{"formula": "LaCuOSe", "sg": "P4/nmm", "case": "+2% uniaxial strain along [100]", "xc": "MACE-MPA-0+D3(BJ) (machine-learned potential)", "volume per atom [Å³ per atom]": 17.7, "experiment": "unstrained LaCuOSe (P4/nmm): volume = 18.19 Å³/atom (diffraction)"}
{"formula": "LiFeP (lithium iron phosphide)", "sg": "P4/nmm, no. 129", "xc": "BLYP", "heat of formation [eV atom⁻¹]": -0.64}
{"formula": "Rh5B4", "sg": "P63/mmc", "case": "-0.5% uniaxial strain along [11-20]", "xc": "r2SCAN meta-GGA", "mean transverse normal strain [%]": 0.208}
{"formula": "ZrPdS4 (zirconium palladium sulfide)", "sg": "P2/m, no. 10", "xc": "rVV10", "G_VRH [GPa]": 20.14, "E_Hill [GPa]": 51.76, "Voigt-Reuss-Hill Poisson ratio ν_VRH": 0.285}
{"formula": "ordered Si0.5Ge0.5", "sg": "P21/m, no. 11", "case": "(001) plane strained biaxially by -1.2%", "xc": "DFT (PBE)", "frequency of the lowest Γ-point optical mode (negative values denote imaginary frequencies) [cm⁻¹]": 77.79}
{"formula": "K2AuNbO4", "sg": "P-6m2", "xc": "DFT (PBEsol)", "volume per atom [Å³ per atom]": 16.8}
{"formula": "ordered In0.75Ga0.25P0.5As0.5", "sg": "R3m, no. 160", "xc": "r2SCAN meta-GGA", "volume per atom [Å³ per atom]": 25.7}
{"formula": "double perovskite Sr2AlSbO6", "case": "uniaxial [110] strain of +2.25%", "xc": "PET-OMat-S (machine-learned potential)", "volume per atom [Å³ per atom]": 12.3}
{"formula": "rhombohedral Th2Co17", "case": "uniaxial [11-20] strain of +3%", "xc": "r2SCAN meta-GGA", "calculated VBM–CBM gap [eV]": 0.00}
{"formula": "ordered K0.5Na0.5TaSe3", "sg": "P4/mmm, no. 123", "xc": "HSE06 hybrid DFT", "calculated VBM–CBM gap [eV]": 0.00}
{"formula": "tetragonal NaNbO3", "sg": "P4/mbm, no. 127", "case": "(100) plane strained biaxially by +1%", "xc": "DFT (PBEsol)", "strain energy Es [meV atom⁻¹]": 2.356, "average in-plane stress (σxx + σyy)/2 (tensile > 0) [GPa]": 3.447}
{"formula": "L11 NiCu", "sg": "R-3m, no. 166", "case": "(0001) plane strained biaxially by -2.4%", "xc": "DFT-LDA", "remark": "doubtful", "DOS near EF (about ±0.2 eV) [states/eV per atom]": 0.781}